PBEsol run on InAlAsSb [Pmm2] finished: unit cell dimension a = 4.298 Å, b-axis lattice constant = 4.340 Å, unit cell dimension c = 6.112 Å
r2SCAN run on Ga5P2As3 [Imm2] finished: electron band mass = 0.08 mₑ
PBE+D3(BJ) run on In2GaAlSe6 [Cm], 2D sheet, 1 layer finished: mean nearest-neighbour distance = 2.495 Å, vertical distance between the top and bottom atoms = 3.785 Å, unit cell dimension a = 3.821 Å, b-axis lattice constant = 11.51 Å
PBEsol run on CdZnSSe [P3m1], neutral H interstitial, 36-atom cell, from the pure elements finished: E_form = 1.7 eV
PBE run on Si9C8As [R3m], far pair (remark: doubtful) finished: pairwise interaction energy ΔE_int (positive = repulsive) = -1.067 eV
BLYP run on (110)-oriented LiRh2As surface [Fm-3m], 8.3 Å film finished: calculated energy band gap = 0.0 eV
PBE+D3 run on (100)-oriented α-CdSO4 surface, 6.6 Å film finished: electron affinity = 4.8 eV
PET-OMAD-S (machine-learned potential) run on B2 OsZr, Vac_Os^0, 32-atom cell, Zr-rich finished: E_form = 0.6 eV
PBE run on Re2RuPtSi2 [Pmn21], (100) surface, 7.9 Å film (remark: doubtful: it includes the strain energy of another functional's geometry) finished: surface energy γ = 2.4 J m-2
PBEsol run on InGaMgO4 [R3m] finished: unit cell dimension a = 3.344 Å, unit cell dimension c = 25.30 Å, ρ = 5.549 g/cm³, mean nearest-neighbour distance = 1.987 Å, closest atom–atom distance = 1.928 Å
PBEsol run on paracostibite (CoSbS), (001) slab, 5.8 Å film finished: surface energy γ = 0.9 J m-2
r2SCAN run on (11-20)-oriented TaNbN2 surface [P-6m2], 4.4 Å film finished: work function Φ = 4.1 eV
HSE06@PBE run on (010)-oriented Ga2Te3 surface [Cc], 14.2 Å film finished: ionization energy = 5.1 eV
PBE+D3(BJ) run on TiS2 [P-3m1] finished: volume = 18 Å³/atom [experiment: volume 19.14 Å³/atom (diffraction)]
PET-OMat-S (machine-learned potential) run on LaGeSn [I-4m2] finished: formation energy from the elements = -0.6 eV per atom
revPBE run on face-centered cubic Pt (remark: doubtful) finished: density of states N(E) averaged over approximately EF ± 0.4 eV = 1.585 states/eV per atom